Simulation summary

Calculations on γ′-tetrairon nitride in Pm$\bar{3}$m with MS2 yield a spin magnetic moment of Fe of 3.11 Bohr magnetons. Experimentally, it has an ordered moment of 3 μB (perovskite type, for Fe, Fe(e) site).

Calculations on Bi2Fe4O9 in Pbam with optB88-vdW yield a spin magnetic moment of Fe of 3.51 Bohr magnetons and a spin magnetic moment of O of 0.18 Bohr magnetons. Measurements on it find an ordered moment of 3.52 μB (single crystal, for Fe, 15 K, single-crystal neutron diffraction).

Calculations on tetragonal Fe$_2$As (diiron arsenide) in P4/nmm with r2SCAN+D4 yield a spin magnetic moment of Fe of 2.92 Bohr magnetons. In experiments on it, the ordered moment is 1.28 μB (for Fe, 290 K, Fe I site).

With vdW-DF-cx, we obtain for schreibersite (triiron phosphide) a spin magnetic moment of Fe of 2.12 Bohr magnetons. Experiment gives it an ordered moment of 1.83 μB (for Fe, neutron diffraction).

Calculations on La4FeSb2S10 in Pbcm (on the HSE06 structure) with PBEsol with its own U and V yield a spin magnetic moment of Fe of 3.40 Bohr magnetons.

With HSEsol, we obtain for spinel iron chromium sulfide a spin magnetic moment of Fe of 3.40 Bohr magnetons and a spin magnetic moment of Cr of 2.76 Bohr magnetons. When it is measured, the ordered moment is 3.69 μB (for Fe, at 4 K, by neutron diffraction, on a powder) and the ordered moment is 2.64 μB (cubic spinel, for Cr, 4 K, neutron powder diffraction).

Calculations on inverse spinel iron orthotitanate in Imma with AM05 yield a spin magnetic moment of Fe of 3.06 Bohr magnetons. Measurements on Fe2TiO4 (phase not stated) find an ordered moment of 4.2 μB (for Fe, 4.2 K).

Calculations on spinel iron orthogermanate with DFT (PBE) yield a spin magnetic moment of Fe of 3.38 Bohr magnetons. Experiment gives Fe2GeO4 (Fd-3m) an ordered moment of 4.05 μB (for Fe, 1.8 K, neutron powder diffraction).

Calculations on bcc iron in Im$\bar{3}$m with HSEsol yield a spin magnetic moment of Fe of 3.05 Bohr magnetons. In the lab, it shows an ordered moment of 2.18 μB (for Fe, spin moment, 3d plus 4s, neutron diffraction).

Calculations on orthorhombic FeSO$_4$ (ferrous sulfate) in Pnma with DFT (PBE) yield a spin magnetic moment of Fe of 3.31 Bohr magnetons. As measured, FeSO4 (CrVO4 type, Cmcm) has an ordered moment of 4.1 μB (for Fe).

With DFT (PBEsol), we obtain for orthorhombic Fe$_7$C$_3$ in Pnma a spin magnetic moment of Fe of 1.73 Bohr magnetons.

With BLYP, we obtain for Heusler Fe$_2$MnSi a spin magnetic moment of Fe of 0.62 Bohr magnetons and a spin magnetic moment of Mn of 2.50 Bohr magnetons. Experimentally, it has an ordered moment of 2.3 μB (L2_1 full Heusler, for Mn, neutron diffraction).

With vdW-DF2, we obtain for magnetite (iron(II,III) oxide) in Fd$\bar{3}$m a spin magnetic moment of Fe of 3.42 Bohr magnetons. Experimentally, it has an ordered moment of 3.82 μB (single crystal, for Fe, 298 K, A (tetrahedral) site, 1.2% Ti, room temperature uncertain).

With BEEF-vdW, we obtain for Fe2CoGa in F-43m a spin magnetic moment of Fe of 2.64 Bohr magnetons and a spin magnetic moment of Co of 1.30 Bohr magnetons.

With DFT (PBE), we obtain for szomolnokite (FeSO$_4$·H$_2$O) a spin magnetic moment of Fe of 3.35 Bohr magnetons.

Calculations on θ-iron carbide with DFT (PBE) yield a spin magnetic moment of Fe of 1.86 Bohr magnetons.

With PBE0, we obtain for monoclinic FePS$_3$ (iron phosphorus trisulfide) in C2/m a spin magnetic moment of Fe of 3.57 Bohr magnetons. In experiments on FePS3 (C2/m), the ordered moment is 4.52 μB (monoclinic layered, single crystal, for Fe, 2 K, single-crystal neutron diffraction).

Calculations on triclinic Fe$_2$B$_2$O$_5$ (iron pyroborate) in P$\bar{1}$ with BLYP yield a spin magnetic moment of Fe of 3.36 Bohr magnetons.

With DFT (r2SCAN), we obtain for monoclinic FeTe$_2$O$_5$Br in P2$_1$/c a spin magnetic moment of Fe of 3.83 Bohr magnetons. When FeTe2O5Br (P21/c) is measured, the ordered moment is 4.02 μB (single crystal, for Fe, amplitude of incommensurate modulated moment, combined 1.8 K and 5 K data, neutron diffraction).

With BEEF-vdW, we obtain for cubic Fe$_2$MnGa in Fm$\bar{3}$m a spin magnetic moment of Fe of 2.10 Bohr magnetons and a spin magnetic moment of Mn of 2.50 Bohr magnetons.

Calculations on M-type hexaferrite SrFe$_{12}$O$_{19}$ with r2SCAN+D4 yield a spin magnetic moment of Fe of 3.82 Bohr magnetons and a spin magnetic moment of O of 0.42 Bohr magnetons.

With vdW-DF2, we obtain for normal spinel zinc ferrite a spin magnetic moment of Fe of 3.61 Bohr magnetons and a spin magnetic moment of O of 0.08 Bohr magnetons. As measured, ZnFe2O4 (Fd-3m) has an ordered moment of 3 μB (single crystal, for Fe, 6 K, single-crystal neutron diffraction).

Calculations on hexagonal iron germanide with BEEF-vdW yield a spin magnetic moment of Fe of 1.78 Bohr magnetons. When it is measured, the ordered moment is 1.5 μB (B35-type hexagonal kagome (CoSn type), single crystal, for Fe, neutron scattering).

With BEEF-vdW, we obtain for ε-FeSi in P213 a spin magnetic moment of Fe of 0.00 Bohr magnetons.